Calculated properties

With PBE, we obtain for Mo1 S6 W1 (space group P4mm) a volume of 32.9 A^3/atom.
Calculations on Ni (space group Fd-3m) (at 4.5 GPa) with PBEsol yield a volume of 10.7 A^3/atom. In the lab, Ni (Fm-3m) at ambient pressure shows a volume of 10.94 Å³/atom (diffraction).
Calculations on In3 N1 P2 (space group P3m1) with WC yield a computed E_gap of 0.00 eV.
Calculations on Hf2GeO6 (space group P-3m1) with PBEsol yield a computed E_gap of 2.15 eV.
With PBE, we obtain for Re2SSe3 (space group P3m1) a density of states within about 0.2 eV of the Fermi energy of 0.722 states/eV per atom.
Calculations on Cd5 Sn1 (space group R32) with PBE (remark: without LO-TO splitting) yield a highest-frequency Γ mode without LO–TO splitting of 119 1/cm.
Calculations on Pb1 Pt1 Se1 Te1 (space group P4/mmm) with PBEsol yield a volume of 23.9 A^3/atom.
With PBE, we obtain for Pt2 Si1 Sn1 (space group Pmc2_1) a density of states within about 0.2 eV of the Fermi energy of 0.269 states/eV per atom.